LaAuZnAl2 (space group No. 119) | HSE (remark: without LO-TO splitting) | highest Γ-point phonon frequency: 356 1/cm
K2Na2OSe (space group No. 99), (100) in-plane biaxial strain of +0.8% | vdW-DF-cx | strain energy per atom: 0.473 meV per atom | mean in-plane normal stress in the tension-positive convention: 0.470 GPa
CrSn2 (space group No. 180) | DFT-LDA (remark: not the ground state; doubtful: it includes the strain energy of another functional's geometry) | formation enthalpy: 0.51 eV per atom
TiV2C2 (space group Immm) | GAM | cell volume per atom: 10.8 Å³/atom
BaMg2Si2 (space group No. 139) | SCAN+rVV10 | electronic DOS in a window of about ±0.2 eV centered on the Fermi energy: 0.167 states/eV per atom
In5Ge (space group No. 10) | HSE | cell volume per atom: 25.5 Å³/atom
HfSn2S2Se4 (space group No. 156) | r²SCAN | reciprocal of the direction-averaged inverse hole effective mass: 0.621 m_0
MgCdTe2 (space group No. 115), (001) in-plane biaxial strain of +1.5% | PBEsol0 | computed minimum direct band gap: 2.728 eV
MgAs2 (space group No. 98) | SevenNet-0 (machine-learned potential) | formation enthalpy: -0.30 eV per atom
Rb2AgInBr4 (space group P2/m) | DFT-LDA (remark: doubtful: it includes the strain energy of another functional's geometry) | formation enthalpy: -1.23 eV per atom
SrLa2Hg3 (space group No. 123) | HSE | electronic DOS in a window of about ±0.2 eV centered on the Fermi energy: 0.772 states/eV per atom
Ta3Mn2Fe (space group No. 123) | r²SCAN (remark: without LO-TO splitting) | highest Γ-point phonon frequency: 291 1/cm
Mo2TaVC4 (space group No. 166), keeping the Ti2TaVC4 lattice | GGA-PBEsol | computed E_gap: 0.00 eV
copper scandium oxide (CuScO2) (space group No. 33) | GGA-PBEsol | D_calc: 5.170 g/cm³ | mean nearest-neighbour distance: 1.882 Å | a: 5.615 Å | unit cell dimension b: 6.220 Å | c: 5.168 Å | ⟨d_NN⟩ (Sc site, 4-fold coordination): 2.102 Å
CdZn3S4 (space group No. 115), keeping the CdZn3Se4 lattice | GGA-PBEsol (remark: without LO-TO splitting) | highest Γ-point phonon frequency: 271 1/cm
Al3P2Sb (space group No. 156), uniaxially strained by -1.6% along [11-20] | r²SCAN | strain energy per atom: 2.222 meV per atom | uniaxial stress (tension positive): -1.917 GPa
Zr2FeHg (space group No. 123) | r²SCAN | lowest zone-center optical phonon frequency (negative if imaginary): 90.52 1/cm
elemental nitrogen (N) (space group No. 15), uniaxial [001] strain of +2%, laterally clamped | revPBE0 | computed minimum direct band gap: 10.58 eV; vs lab value: N2 (Pa-3): optical gap 8.5 eV (film, 6 K, VUV absorption)
Rb2NaHgF6 (space group No. 225) | HSE | formation enthalpy: -2.12 eV per atom
KAgO2 (space group No. 15), (001) in-plane biaxial strain of +1% | r2SCAN+D4 | ε(0): 6.2
Ti3NbC2N2 (space group No. 99) | GGA-PBEsol (remark: doubtful) | basal-plane resistivity due to electron-phonon scattering at 300 K: 19.80 uOhm cm | c-axis electron-phonon resistivity at 300 K: 30.76 uOhm cm | EPC constant λ: 0.700
Ga2PSb (space group No. 160), uniaxially strained by +1.2% along [0001] | r²SCAN | electronic DOS in a window of about ±0.2 eV centered on the Fermi energy: 0.020 states/eV per atom | strain energy per atom: 1.427 meV per atom | uniaxial stress (tension positive): 1.560 GPa
WTi2Si6 (space group No. 21) | GGA-PBEsol | elastic Debye temperature θ_D: 674.8 K
AgAl (space group No. 63) | HSE | computed E_gap: 0.00 eV